Computed values

| formula | symmetry | system | method | remark | theoretical band gap Eg [eV] | observed |
|---|---|---|---|---|---|---|
| LaCoO3 | R-3c | - | HSE03 | - | 2.4 | band gap 0.3 eV (at an unstated temperature, by optical conductivity) |
| ordered CdS0.25Se0.5Te0.25 | Pmm2 | - | HISS | - | 1.7 | - |
| ScHfTaO6 | P42nm | - | DFT-HSE06 | - | 5.1 | - |
| NbO8P2Pb | C2/m | - | DFT-r2SCAN | doubtful: a missing or small moment may come from starting with too little spin, or none | 0.0 | - |
| ordered Sr1.5Ca0.5SnO4 | Pm | - | evGW0@r2SCAN | - | 4.6 | - |
| MgGa2SiN4 | Pmm2 | on the lattice of MgGa2GeN4 | DFT-r2SCAN | - | 1.8 | - |
| AlMo3TaW3 | R3 | in the TaNb3Mo3Al lattice | HISS | - | 0.0 | - |
| HfCrN | P4/nmm | - | HISS | - | 0.0 | - |
| SrH2CaO2BrCl | Cm | - | AM05 | - | 4.6 | - |
| CsO2Sc | P4/nmm | in the RbScO2 lattice | DFT-r2SCAN | - | 3.8 | - |
| In3GaSe4 | R3m | -0.8% uniaxial strain along [11-20] | HSE06+D3(BJ) | - | 1.2 | - |
| Hf3Ru2Pd | P4/mmm | - | HISS+SOC | - | 0.0 | - |
| MnAl2Te4 | I-42m | +1.12% shear strain between [001] and [110] | HISS | - | 2.4 | - |
| As2In5NP2 | R3m | - | r2SCAN+D3(BJ)-ATM | - | 0.0 | - |
| zinc-blende BP | F-43m | +2% uniaxial strain along [110], other dimensions held | GLLB-SC | - | 1.6 | unstrained BP (zinc blende, F-43m): band gap 2.0 eV |
| CsCl-type FeV | - | under biaxial strain of -2% in the (001) plane | HLE17 | doubtful | 0.0 | - |
| InGa3AsSb3 | R3m | -4.5% biaxial strain in the (0001) plane | DFT (LDA) | - | 0.0 | - |
| InPt5 | P-62m | under biaxial strain of -1.6% in the (0001) plane | DFT-HSE06 | - | 0.0 | - |
| Mg3Sc | P6_3/mmc | - | DFT-PBEsol | - | 0.0 | - |
| antiperovskite OPbSr3 | - | under biaxial strain of +1% in the (110) plane | DFT-r2SCAN | doubtful: the gap is so narrow that the bands may be crossed or inverted | 0.0 | - |
| AlMnNb | P6_3/mmc | in the TiNbAl lattice | PBEsol+DMFT | - | 0.0 | - |
| Ca2O7Ta2 | C2/m | - | DD-r2SCANH | - | 8.0 | - |
| CuNiPdSn | I-4m2 | - | mBEEF | - | 0.0 | - |
| MnRh2Sb | Fm-3m | in the MnCo2Sb lattice | PBEsol+SOC | - | 0.0 | - |